DFT results

crystal  space group  theory  atomic volume [Å³/atom]  observed
Ba2SrNb2As4  P21/c  r2SCAN  29.1  -
Bi2O3  P41212  r²SCAN+rVV10  16.3  Bi2O3 (P-421c): volume 16.88 Å³/atom (diffraction)